First-principles data

Zr3Mn2Ni4 (P-1) / r²SCAN / largest atom-resolved magnetic moment 3.18 μB / magnetic polarization J 0.46 T / absolute spin polarisation at the Fermi level 20 % / energy change from FM to the most stable non-FM ordering 16 meV per magnetic atom
MgHg2Te3 (Cc) / r²SCAN+rVV10 / magnetic moment 0.00 μ_B/atom
MnRh2O4(311) (Fd-3m) / r²SCAN+U+rVV10 (remark: may be polar) / surface energy 1.98 J m⁻²
clinopyroxene NaMnGe2O6 / r²SCAN+U / bulk modulus B 93 GPa
ilmenite-type ZnGeO3 (R-3) / HISS / band gap calculated with HISS 5.52 eV / calculated Eg^dir − Eg (HISS) 0.19 eV
zinc-blende CoO / r²SCAN / ρ_calc 5.46 g/cm3 / decomposition energy ΔEd (compound minus competing phases) 75 meV/atom / atomisation energy per atom 4.90 eV/atom; vs experiment: CoO (Fm-3m): cohesive energy = 937 kJ/mol (heats of formation); CoO (rock salt, Fm-3m): density = 6.438 g/cm³ (299 K, X-ray density)
InNbTeO5(TeO3) (Pca21), (100)-oriented surface / r²SCAN+rVV10 / surface energy 1.19 J m⁻²
Lu2RhHg (P4/mmm), (102) surface / r²SCAN / surface energy 1.16 J m⁻²
LiBiF4(101) (I41/a) / r²SCAN+rVV10 / surface energy 0.55 J m⁻²
Li2W2O7 (P-1) / r²SCAN / ρ_calc 6.03 g/cm3 / decomposition energy ΔEd (compound minus competing phases) -3 meV/atom / atomisation energy per atom 5.93 eV/atom
Mg2TaIr3 (P-3m1) / r²SCAN / bulk modulus B 211 GPa
Y4C5 (Pbam), dilute O solute / r²SCAN / solution energy of O on the C site -5.60 eV / enthalpy of solution of O substituting for C at the solubility limit 0.97 eV / O_C defect relaxation volume ΔV_rel -7.3 Å3
NbRu15B24 (P3m1) / r²SCAN / heat of formation -0.35 eV/atom
orthorhombic YF3 (Pnma), interstitial O / the study of a defect (r²SCAN, against HSE06's band edges) / defect formation energy at mid-gap under the most favorable growth conditions 3.37 eV / ΔEf of the interstitial (EF at mid-gap, μ of the pure element) 2.27 eV
Cr5Si (Cmmm) / r²SCAN / heat of formation -0.06 eV/atom
BaLa2O4(100) (Pnma) / the study of adsorption in HSE06 (starting from r²SCAN's structures) / HSE06 adsorption energy of F 0.088 eV
HfPdGe (P21/m) / r²SCAN / bulk modulus B 169 GPa
Hf2TiN(010) (Immm) / r²SCAN+rVV10 / work function 3.53 eV
YCo3Ni2 (P6/mmm) / r²SCAN / magnetic moment 0.96 μ_B/atom
TiGe2O6 (P42/mnm) / HSEsol / calculated Eg 3.27 eV
Nb5W3 (P4/mmm) / PET-MAD, in a cluster expansion on structures that the potential relaxed and DFT didn't / proportion of antisites at 1000 K predicted by a cluster expansion of machine learning interatomic potential energies 62.4 % / energy of ordering from the cluster expansion of a machine-learned force field -8 meV/atom
Sc3AlSi2 (Cmcm) / r²SCAN+rVV10 / calculated Eg 0.00 eV
AgIn5Se8 (P-42m) / G0W0 with spin-orbit coupling / calculated Eg 1.35 eV; vs experiment: band gap = 1.1 eV (polycrystal, UV-vis absorption edge)
K4BaNb5O15 (P4/mmm) / r²SCAN / rigidity modulus 111 GPa / tensile modulus 276 GPa
β-K2SO4-type Tl2SeO4, gap: G0W0, wavelength: 589, thickness: 500 / r²SCAN+rVV10 with independent particles and G0W0's gap, at long wavelengths / zero-frequency IPA refractive index n(0) 1.94 / zero-frequency birefringence at the independent-particle level 0.031; vs experiment: refractive index = 1.9493 (at 589 nm, least principal value)
Pd2B(0001) (P-3m1) / r²SCAN / work function 4.69 eV
MgGaAlO4(001) (Imma) / r²SCAN / Ead (intact H2, r2SCAN) -0.26 eV
RbNa2Bi (Pmmn), interstitial Ni (Ni_i) / the study of a defect (r²SCAN+rVV10, against HSE06's band edges) / defect formation energy at mid-gap under the most favorable growth conditions 1.57 eV / ΔEf of the interstitial (EF at mid-gap, μ of the pure element) 1.57 eV
FeGaGe (Fddd) / r²SCAN / mean atomic volume 14.6 Å3/atom
delafossite CuInO2(01-12) / r²SCAN / ionization potential (IP) 4.91 eV
Dy5InGe2 (I4/mcm) / r²SCAN / mean atomic volume 26.3 Å3/atom
rhombohedral Al4C3 (R-3m) / r²SCAN / Fröhlich αe 0.61 / large electron polaron binding energy 53.6 meV / electron large-polaron effective mass 0.402 m0 / dimensionless Fröhlich parameter α (holes) 1.24 / hole Fröhlich polaron binding energy E_pol 109.5 meV / phonon-renormalized hole mass (Fröhlich polaron) 2.458 m0